Simulation summary

NiAs-type CrTe, -1.2% biaxial strain in the (11-20) plane
functional: GGA-PBE
net magnetization: 1.66 μB/atom
measured: unstrained CrTe (P63/mmc): saturation moment per atom 1.2 μB

In<sub>2</sub>AlAsSb<sub>2</sub> (Imm2, #44), -4.5% biaxial strain in the (001) plane
functional: GGA-PBE
lattice constant a: 4.270 Å
unit cell dimension b: 4.308 Å
c lattice constant: 19.81 Å
ρ: 5.240 g/cm^3
average nearest-neighbor distance: 2.663 Å
shortest As–neighbor distance in the first coordination shell: 2.526 Å

RhAgCuIn (Pmmm, #47)
functional: vdW-DF-cx
E<sub>form</sub>: -0.10 eV atom⁻¹

NbNO (I4<sub>1</sub>md, #109), +2% uniaxial strain along [110], other dimensions held
functional: GGA-PBEsol
calculated electronic band gap: 1.02 eV
measured: NbNO (P21/c): band gap 2.1 eV (film)

Mg<sub>4</sub>PdZn (C2/m, #12), +0.5% uniaxial strain along [010]
functional: GGA-PBE
mean density of states in a window of roughly ±0.2 eV centred on E<sub>F</sub>: 0.279 states/eV per atom

BaTiO3 (Amm2), -1.2% biaxial strain in the (001) plane
functional: GLLB-SC
calculated lowest direct bandgap: 4.357 eV
measured: unstrained BaTiO3 (P4mm): smallest direct gap 3.05 eV (298 K, optical absorption)

InSbSe<sub>3</sub> (R3m, #160), +0.75% biaxial strain in the (0001) plane
functional: MACE-MPA-0+D3(BJ) (machine-learned potential)
softest optical mode frequency at q = 0 (negative if unstable): 41.46 1/cm

GaAlO<sub>3</sub> (R3, #146)
functional: MACE-MPA-0 (machine-learned potential)
cell volume per atom: 9.9 Å³/atom

Ru<sub>2</sub>FeTa (Fm-3m, #225)
functional: PET-OMat-S (machine-learned potential)
E<sub>form</sub>: -0.16 eV atom⁻¹

Au2NaClBr2 (P3m1), at 1 GPa
functional: GGA-PBE
lattice constant a: 4.180 Å
c lattice constant: 9.416 Å
ρ: 7.134 g/cm^3
average nearest-neighbor distance: 2.810 Å
shortest Au–neighbor distance in the first coordination shell: 2.807 Å
maximum first-shell bond length around gold: 2.922 Å

ordered LiTa<sub>0.5</sub>Nb<sub>0.5</sub>O<sub>3</sub> (C2, #5)
functional: r2SCAN+rVV10
calculated electronic band gap: 4.15 eV

Ti<sub>2</sub>Ni (Fd-3m, #227), +2.4% uniaxial strain along [001]
functional: MEAM (force field)
strain energy: 3.314 meV per atom
σ (uniaxial, tension positive): 2.946 GPa

In3AlP2As2 (R3m)
functional: PET-OMAD-S (machine-learned potential)
cell volume per atom: 25.4 Å³/atom

Nb<sub>2</sub>CO (R-3m, #166), -1% uniaxial strain along [1-100]
functional: GGA-PBEsol
cell volume per atom: 11.2 Å³/atom

NbSn<sub>2</sub>S<sub>3</sub>Se<sub>3</sub> (P3m1, #156), -1.5% biaxial strain in the (0001) plane
functional: PBE+D3(BJ)
density of states at the Fermi energy: 0.277 states/eV per atom
strain energy: 5.193 meV per atom
average in-plane stress (tensile positive): -2.438 GPa

HfSSe (P3m1, #156), +2% biaxial strain in the (0001) plane, other dimensions held
functional: PBE+D3(BJ)
calculated lowest direct bandgap: 1.587 eV

MnTiO<sub>3</sub>-II
functional: MACE-MPA-0 (machine-learned potential)
cell volume per atom: 11.5 Å³/atom
measured: MnTiO3 (R-3): volume 10.89 Å³/atom (diffraction)

SnGa4Se7 (Pc), +1% uniaxial strain along [001]
functional: GGA-PBEsol
direction-averaged hole mass m<sub>h</sub> (harmonic mean): 1.361 mₑ
strain energy: 0.316 meV per atom
σ (uniaxial, tension positive): 0.454 GPa

Pb<sub>4</sub>Nb<sub>2</sub>O<sub>9</sub> (P-3m1, #164), at 8 GPa
functional: r²SCAN
cell volume per atom: 14.8 Å³/atom

ordered MgS<sub>0.5</sub>Se<sub>0.5</sub> (P-4m2, #115), +0.8% uniaxial strain along [001]
functional: DFT-LDA
cell volume per atom: 24.1 Å³/atom

ordered Sn<sub>0.25</sub>Si<sub>0.75</sub> (P-4m2, #115)
functional: GGA-PBEsol
ρ: 3.624 g/cm^3
average nearest-neighbor distance: 2.434 Å
lattice constant a: 4.026 Å
c lattice constant: 5.737 Å
average Sn-site bond length (4 nearest neighbors): 2.556 Å

Ta<sub>6</sub>WGe<sub>7</sub> (C2/m, #12)
functional: MACE-MPA-0 (machine-learned potential)
softest optical mode frequency at q = 0 (negative if unstable): -56.77 1/cm

B2 W<sub>0.5</sub>Mo<sub>0.5</sub> (Pm-3m, #221)
functional: PET-OMAD-S (machine-learned potential)
cell volume per atom: 15.5 Å³/atom

cubic SrVO3 (Pm-3m)
functional: WC
mean density of states in a window of roughly ±0.4 eV centred on E<sub>F</sub>: 0.320 states/eV per atom